compound  space group  system  observed  functional  remark  result
triclinic Cr$_{3}$W$_{3}$B$_{8}$  P$\bar{1}$  -  -  GGA-PBEsol  -  DOS near E$_{F}$ (about ±0.4 eV) 0.536 states/eV per atom; spin polarization near the Fermi level 1.61 %; largest on-site spin moment 0.378 Bohr magnetons; ΔH$_{mix}$ relative to Cr$_{3}$B$_{4}$ (Immm) and W$_{3}$B$_{4}$ (Immm) 9.268 meV atom⁻¹
tetragonal spinel cupric chromite  -  Ga$_{\mathrm{Cu}}$ center, site fraction 1/4  -  optPBE-vdW  -  DOS near E$_{F}$ (about ±0.4 eV) 0.434 states/eV per atom; spin polarization near the Fermi level 96.93 %; cell spin magnetic moment 22 Bohr magnetons; largest on-site spin moment 2.734 Bohr magnetons
monoclinic Y$_{4}$SbAsSe$_{2}$  P2/m  Ge$_{\mathrm{As}}$ center, site fraction 1/4  -  r2SCAN+D3(BJ)-ATM+SOC  -  DOS near E$_{F}$ (about ±0.4 eV) 0.330 states/eV per atom
Ti7NbN8  R-3m  H substituting for N (site 2 of 4), 12.5% H  -  r2SCAN+D3(BJ)  -  DOS near E$_{F}$ (about ±0.4 eV) 0.375 states/eV per atom
cubic indium(II) telluride  Fm$\bar{3}$m  As$_{\mathrm{In}}$ center, 6.25% As-doped  -  HSE  doubtful: this method may have relaxed the cell to another structure than the given one  DOS near E$_{F}$ (about ±0.4 eV) 0.387 states/eV per atom
tetragonal Ni$_{3}$Fe  P4/nmm  -  Ni3Fe (Pm-3m): ordered moment = 2.97 μB (for Fe, neutron diffraction)  AM05  -  DOS near E$_{F}$ (about ±0.4 eV) 1.333 states/eV per atom; spin polarization near the Fermi level -46.11 %; largest on-site spin moment 2.383 Bohr magnetons
rhombohedral CoCuO$_{3}$  R$\bar{3}$  neutral V$_{\mathrm{Co}}$ center, periodic cell with 40 atoms  -  r²SCAN  -  DOS near E$_{F}$ (about ±0.4 eV) 0.368 states/eV per atom; spin polarization near the Fermi level -37.98 %; largest on-site spin moment 0.854 Bohr magnetons
tetragonal NiAu$_{4}$Cu$_{2}$  I4/mmm  Cd$_{\mathrm{Au}}$ center, 25% Cd-doped  -  SCAN+rVV10  -  DOS near E$_{F}$ (about ±0.4 eV) 0.409 states/eV per atom